{"formula": "CdZn3O4", "sg": "Amm2", "xc": "PBEsol on HSE06 bands+SOC", "orientation-averaged electron mobility at room temperature [cm2/V·s]": 329.4}
{"formula": "greenockite (cadmium sulfide)", "case": "at 6 GPa", "observed": "CdS (P63mc): electron mobility = 350 cm²/(V s) (300 K, undoped); CdS (P63mc) at ambient pressure: electron mobility = 0.035 m²/(V s), electron mobility = 265 cm²/(V s) (in the basal plane, 295 K, drift mobility, time of flight), hole mobility = 15 cm²/(V s) (in the basal plane, 295 K, drift mobility, time of flight), hole mobility = 0.005 m²/(V s), or 50 cm²/(V s) (300 K, pure); CdS (wurtzite, P63mc) at ambient pressure: hole mobility = 50 cm²/(V s) (300 K)", "xc": "PBEsol on HSE06 bands+SOC", "orientation-averaged electron mobility at room temperature [cm2/V·s]": 412.6, "ab-plane electron mobility μ_e at room temperature [cm2/V·s]": 438.5, "c-axis component of the electron mobility tensor at room temperature [cm2/V·s]": 360.9, "μ_h (300 K, directional average) [cm2/V·s]": 32.19, "μ_h in the basal plane at room temperature [cm2/V·s]": 36.55, "hole mobility parallel to c at room temperature [cm2/V·s]": 23.46}